Calculated properties

We ran vdW-DF-C09 on C15 ZrMo2 in Fd-3m and found that its calculated E_gap is 0.00 eV. Measurements on it find a band gap of 0 eV (Laves, a metal, no gap).
We ran HSE06 on pyrite FeS2 in Pa-3 (at 20 GPa) and found that its calculated E_gap is 1.70 eV.
We ran LDA on rock-salt SrTe in Fm-3m (at 1 GPa) and found that its calculated E_gap is 1.68 eV. When SrTe (Fm-3m) at ambient pressure is measured, the smallest direct gap is 3.6 eV (optical spectroscopy).
We ran PBEsol+D3(BJ) on Li3As in P63/mmc (+1% uniaxial strain along [0001]) and found that its calculated E_gap is 0.42 eV.
We ran LDA on defect chalcopyrite Ga₂CdS₄ (under 3 GPa pressure) and found that its calculated E_gap is 2.21 eV. In experiments on Ga2CdS4 (I-4) at ambient pressure, the band gap is 3.44 eV (single crystal, photoelectric measurements).
When w-BN in P6₃mc (under 9 GPa pressure) is calculated with r2SCAN+D3(BJ), the calculated E_gap is 5.68 eV. In experiments on BN (phase not stated) at ambient pressure, the band gap is 5.9 eV (298 K).
We ran LDA on ZrPtGe in F-43m (at 3 GPa) and found that its calculated E_gap is 1.29 eV.
When θ-TaN (+1.5% [11̄00] uniaxial strain) is calculated with AM05+SOC, the calculated E_gap is 0.00 eV. As measured, unstrained TaN (ε, hexagonal B35) has a band gap of 0 eV (a metal, no gap).
When KF in Fm3̄m is calculated with HSE06@PBE, the calculated E_gap is 8.44 eV. Measurements on it find a band gap of 10.7 eV (rocksalt).
We ran HSE06@PBE on mixed-valence perovskite AuCsI₃ and found that its calculated E_gap is 0.75 eV. Experiment gives AuCsI3 (I4/mmm) an optical gap of 1.31 eV (distorted perovskite, optical reflectivity).
We ran PBEsol+SOC on rock-salt ScN in Fm-3m and found that its calculated E_gap is 0.00 eV. Measurements on it find a band gap of 1.2 eV (rock salt, ARPES).
When β-cristobalite SiO₂ in I4̄2d (+1% [001] uniaxial strain) is calculated with GW (G0W0@PBE), the calculated E_gap is 8.91 eV. When unstrained SiO2 (phase not stated) is measured, the band gap is 9.0 eV (indirect).
When zinc-blende AlAs in F4̄3m (+1.5% [111] uniaxial strain) is calculated with HSE06, the calculated E_gap is 2.08 eV. Experiment gives unstrained AlAs (F-43m) a band gap of 2.2 eV (0 K).
When CdCuSi in P63/mmc is calculated with LDA, the calculated E_gap is 0.00 eV.
We ran PBEsol0 on HgTe in F-43m (at 6 GPa) and found that its calculated E_gap is 0.84 eV. Experiment gives HgTe (F-43m) at ambient pressure a band gap of 0.0 eV (300 K).
When L21 AlRu₂Ti is calculated with optB88-vdW, the calculated E_gap is 0.00 eV.